Simulation summary

compound & symmetry & measured & functional & result \\
\hline
NO₃Br & Cmc2₁ & - & HSE06 & computed lowest direct bandgap 3.71 eV \\
CaSiN₂ & P4₁2₁2 & CaSiN2 (orthorhombic, Pbca): optical gap = 4.16 eV (approximate value, diffuse reflection spectrum) & HSE06 & computed lowest direct bandgap 4.44 eV; mass density 3.23 g/cm³ \\
LaBiO₂I₂ & P4mm & - & HSE06+D3 & computed lowest direct bandgap 2.81 eV; mass density 7.32 g/cm³; energy relative to the most stable decomposition products 18 meV atom⁻¹ \\
NaF & P6₃/mmc & NaF (Fm-3m): band gap = 11.5 eV (approximate); NaF (villiaumite, Fm-3m): density = 2.8021 g/cm³ (X-ray) & HSE06 & computed lowest direct bandgap 8.35 eV; mass density 2.79 g/cm³ \\
CdAl₂Se₄ & Pmm2 & CdAl2Se4 (I-4): band gap = 3.07 eV (single crystal, 85 K, transmittance and reflectance) & HSE06 & computed lowest direct bandgap 1.83 eV \\
C20Sb3O2F5 & P1 & - & r²SCAN+rVV10 & computed lowest direct bandgap 0.24 eV \\
CaBeSbH & P3m1 & - & HSE06 & computed lowest direct bandgap 2.51 eV; mass density 4.14 g/cm³; energy relative to the most stable decomposition products -100 meV atom⁻¹ \\
Tl₂Pt₃SeS₃ & Pm & - & HSE06 & computed lowest direct bandgap 0.92 eV \\